Pb2Cu(OH)2Br3 (I41/acd): theory against experiment

### Volume
| source | value | notes |
|---|---|---|
| experiment | 19.89 Å³/atom | 298 K, diffraction |
| r2SCAN+rVV10 | 19.66 Å³/atom | calculated |